{"compound": "Ga₃MgRu₄", "space_group": "R3̄m", "system": "on the lattice of MgCo4Ga3", "method": "r²SCAN", "density of states within about 0.2 eV of the Fermi level [states/eV per atom]": 0.781}
{"compound": "Cl₄HNa₅", "space_group": "I4/mmm", "method": "r²SCAN", "mean electron effective mass [electron masses]": 0.43}
{"compound": "Co₂CuSn₂", "space_group": "Pmma", "method": "LDA", "remark": "doubtful: it includes the strain energy of another functional's geometry", "formation energy [eV per atom]": -0.16}
{"compound": "S₃Sb", "space_group": "Cmcm", "method": "HSE06+D3(BJ)", "formation energy [eV per atom]": -0.09}
{"compound": "ordered Zn₀.₂Cd₀.₈S₀.₆Se₀.₄", "space_group": "R3m", "method": "PBEsol", "mean electron effective mass [electron masses]": 0.09}
{"compound": "Co₂Ge₃Hf₃Mo", "space_group": "Amm2", "method": "rSCAN", "remark": "doubtful: it includes the strain energy of another functional's geometry", "formation energy [eV per atom]": -0.60}
{"compound": "UAu2B2C", "space_group": "I4/mmm", "method": "N12", "net magnetic moment [μB per atom]": 0.00}
{"compound": "Li₄P₂Pb", "space_group": "R3̄m", "method": "MACE-MPA-0 (machine-learned potential)", "shear modulus (Hill average) [GPa]": 13.76, "Young's modulus (Hill average) [GPa]": 34.13, "elastic constant C11 [GPa]": 59.20, "elastic constant C12 [GPa]": 2.74, "elastic constant C13 [GPa]": 1.64, "elastic constant C33 [GPa]": 67.15}
{"compound": "C₆Cs₂FeMnN₆", "space_group": "Fm3̄m", "method": "PBEsol", "density of states within about 0.4 eV of the Fermi level [states/eV per atom]": 0.265, "spin polarisation near the Fermi level [%]": -91.09, "shear modulus (Hill average) [GPa]": 32.63, "Young's modulus (Hill average) [GPa]": 87.39, "elastic constant C11 [GPa]": 240.7, "elastic constant C12 [GPa]": 15.35}
{"compound": "Nb₄Ti", "space_group": "I4/m", "method": "PET-MAD-S 1.6 (machine-learned potential)", "bulk modulus [GPa]": 120}
{"compound": "C6H7NS3", "space_group": "P21/m", "method": "HSE06+D3", "remark": "doubtful", "hole mass (harmonic mean over directions) [m_e]": 1.855}
{"compound": "Rb2NiF5", "space_group": "P4/mmm", "system": "spins ferromagnetic", "method": "OFR2", "remark": "doubtful: it includes the strain energy of another functional's geometry", "formation energy [eV per atom]": -2.34}
{"compound": "Pb₄S₄SnTe", "space_group": "I4mm", "method": "MS0", "mean electron effective mass [electron masses]": 0.21}
{"compound": "Co₅In₂Ni", "space_group": "R3m", "system": "+2% biaxial strain in the (10-10) plane", "method": "HSE06", "net magnetic moment [μB per atom]": 1.33}
{"compound": "H₂LaO₄Yb", "space_group": "Pm", "system": "-2.4% biaxial strain in the (100) plane", "method": "HSE06", "longest distance from Yb to its first shell of neighbours [Å]": 2.405, "strain normal to the (100) plane [%]": 2.183}
{"compound": "Fe₃O₈Pb₂Y", "space_group": "P4/mmm", "method": "PBEsol+DMFT", "largest lasting moment of a d shell in the paramagnet [μB]": 4.654, "largest instantaneous moment of a d shell [μB]": 4.686}
{"compound": "AgIn₂Ni₂Pd", "space_group": "Amm2", "method": "BEEF-vdW", "density of states within about 0.2 eV of the Fermi level [states/eV per atom]": 0.470}
{"compound": "O₃PbZr", "space_group": "Amm2", "method": "mBJ", "mean electron effective mass [electron masses]": 0.41}
{"compound": "ordered Si₀.₇₅Sn₀.₂₅", "space_group": "Fm3̄m", "method": "WC", "density of states within about 0.2 eV of the Fermi level [states/eV per atom]": 0.541, "mean Fermi velocity [10⁵ m/s]": 12.74}
{"compound": "As₂In₃P", "space_group": "P4/mmm", "method": "HSE06", "computed band gap [eV]": 0.00, "experimental value": "As2In3P (alloy, F-43m): band gap 0.7 eV (0 K, transmission edge and photoluminescence)"}
{"compound": "Ag2HgSiSeTe3", "space_group": "Cm", "method": "r²SCAN", "hole mass (harmonic mean over directions) [m_e]": 0.184, "shear modulus (Hill average) [GPa]": 11.42, "Young's modulus (Hill average) [GPa]": 30.92, "Poisson's ratio (Hill average)": 0.354, "longitudinal speed of sound in a polycrystal [km/s]": 2.841}
{"compound": "Cs3LuF6", "space_group": "Fm-3m", "method": "PET-MAD-S 1.6 (machine-learned potential)", "elastic constant C11 [GPa]": 72.85, "elastic constant C12 [GPa]": 12.02, "elastic constant C44 [GPa]": -6.91}
{"compound": "Ru₃Ti₄", "space_group": "R3̄", "method": "PBEsol", "volume [Å³ per atom]": 14.4}
{"compound": "SeSnTe₄Zn₄", "space_group": "Cm", "method": "PET-OMat-S+D3(BJ) (machine-learned potential)", "formation energy [eV per atom]": -0.34}